DFT results

Formula  Space group  Case  Theory  Mean atomic volume [Å^3/atom]  expt.
SmOBr  P4/nmm  -  DFT-PBE  24  volume = 20.50 Å³/atom (diffraction)
orthorhombic BiSbSe3  Pnma  -  r²SCAN+D4  29  -
CaPbTi2O6  P4mm, no. 99  -  DFT-r2SCAN  12  -
lead metatantalate  P-31m, no. 162  -  DFT-PBE  15  -
Pt2InSe3  R-3m, no. 166  -  DFT-r2SCAN  24  -
Cs2LiLuF6  Fm-3m, no. 225  -  PBE0  17  -
SrCoMnThO6  P-1, no. 2  -  r²SCAN+U  12  -
NaAsSe2  C2/c  -  DFT-r2SCAN  26  NaAsSe2 (Pc): volume = 25.47 Å³/atom (100 K, diffraction)
VWO4  C2/m  -  r²SCAN+rVV10  11  -
ilmenite-type sodium metaniobate  -  -  r²SCAN+rVV10  13  volume = 12.83 Å³/atom (diffraction)
Sr2CoO2Cl2  I4/mmm  -  r²SCAN+rVV10  17  -
NiMn12Cl21F5  P1  -  r²SCAN+U+rVV10  22  -
AsSeI  P3m1  -  r²SCAN+rVV10  29  AsSeI (P21/c): volume = 30.09 Å³/atom (diffraction)
BaCrCoP2  I-4m2, no. 119  -  DFT-r2SCAN  19  -
Na2Au3Sn  P6_3/mmc, no. 194  no spin  DFT-r2SCAN  21  -
Li2AgLuCl6  C2/m, no. 12  -  DFT-r2SCAN  23  -